Crystal  Symmetry  System  Method  Remark  Result  lab value
NbRh2Cu  #123  -  GGA-PBEsol  -  orientationally averaged ρλ figure of merit 22.15 10⁻¹⁶ Ω m²; ab-plane ρ × λ 21.14 10⁻¹⁶ Ω m²; c-axis resistivity–mean free path product 24.49 10⁻¹⁶ Ω m²; Poisson's ratio νH in the Hill approximation 0.307; isotropic aggregate VP 6.000 km/s; transverse wave speed cT in a polycrystalline solid 3.169 km/s  -
Ge2SnSSe2  I4mm  -  rev-vdW-DF2  -  volume 23.8 Å³/atom  -
FeCo2Ni5  #10  -  mBEEF  -  electronic density of states near the Fermi level (within about 0.4 eV) 0.811 states/eV per atom; spin polarization near EF -65.46 %; largest local magnetic moment (spin contribution) 3.016 Bohr magnetons  -
Zn3Cd2In2S8  #22  biaxially strained by -3.6% in the (001) plane  HSEsol  -  calculated energy band gap 2.28 eV  -
CsPbCl3  Pm-3m  on the lattice of CsYbCl3  WC  -  calculated Eg (direct) 0.840 eV  -
ZnMg3S3Se  R3m  -  HSE  -  calculated energy band gap 3.33 eV  -
CdMgSe2  #26  -  GGA-PBEsol  -  enthalpy of formation -0.89 eV atom⁻¹  -
Cd3HgS3Se  #38  -  r²SCAN  -  enthalpy of formation -0.65 eV atom⁻¹  -
MgPd2Cu  #123  -  r²SCAN  -  electronic density of states near the Fermi level (within about 0.2 eV) 0.200 states/eV per atom; average electron speed at the Fermi level 8.300 10⁵ m/s  -
Ga3AlPAs3  #25  -  MACE-MPA-0 (machine-learned potential)  -  volume 22.8 Å³/atom  -
ScLiZnAl  #216  -  PET-OMAD-S (machine-learned potential)  -  lowest zone-centre optic mode frequency (negative when imaginary) 194.9 cm⁻¹  -
TaPtZn2  #99  -  r²SCAN  -  electronic density of states near the Fermi level (within about 0.2 eV) 0.287 states/eV per atom; average electron speed at the Fermi level 5.923 10⁵ m/s; intraband plasma frequency ωp (isotropic average) 4.618 eV; intraband plasma energy for polarisation parallel to the basal plane 4.504 eV; Drude plasma energy ħω_p along the c axis 4.839 eV; orientationally averaged ρλ figure of merit 17.08 10⁻¹⁶ Ω m²  -
TiO2  C2/m  -  TPSSh  -  calculated Eg (direct) 3.666 eV  TiO2 (anatase, I41/amd): smallest direct gap = 3.98 eV (experiment quoted from earlier work)
Cd3HgS4  #215  -  r²SCAN  -  enthalpy of formation -0.64 eV atom⁻¹  -
InAl3SbAs3  #156  biaxially strained by +1.5% in the (10-10) plane  PET-OMat-S (machine-learned potential)  -  volume 27.1 Å³/atom  -
BaMn2Bi2  #139  at 1.5 gigapascals  r²SCAN  -  magnetization M 0.00 μB per atom  -
Ga6As5N  P31m  -  SOGGA  -  enthalpy of formation -0.26 eV atom⁻¹  -
FeRuSi2  #123  -  HSE  doubtful: it includes the strain energy of another functional's geometry  enthalpy of mixing ΔH_mix from the Pm-3m end members FeSi and RuSi 73.22 meV/atom  -
Tl2GeSeTe  P21/m  -  r²SCAN  -  volume 31.8 Å³/atom  -
Be5MgS4Te2  P3m1  -  r²SCAN  without LO-TO splitting  highest phonon wavenumber at q = 0 (without LO–TO splitting) 625 cm⁻¹  -
ZrMoN  P4/nmm  at 8 GPa  HSE  without LO-TO splitting  highest phonon wavenumber at q = 0 (without LO–TO splitting) 599 cm⁻¹  -
SrLaAuSTe2  #63  biaxially strained by -1.6% in the (001) plane  r2SCAN+rVV10  -  strain energy Es 4.607 meV/atom; average in-plane normal stress (+ tensile, − compressive) -1.642 GPa  -
InAuNiSn  #156  biaxially strained by +1.5% in the (11-20) plane  r²SCAN  -  lattice constant a 4.179 angstrom; cell length c 5.316 angstrom; ρ_calc 10.29 g/cc; mean nearest-neighbor separation 2.637 angstrom; minimum first-shell distance around In 2.663 angstrom; longest center-to-vertex distance in the In coordination polyhedron 2.827 angstrom  -
MoV2B6  P6/mmm  -  PET-OMAD-S (machine-learned potential)  without LO-TO splitting  highest phonon wavenumber at q = 0 (without LO–TO splitting) 979 cm⁻¹  -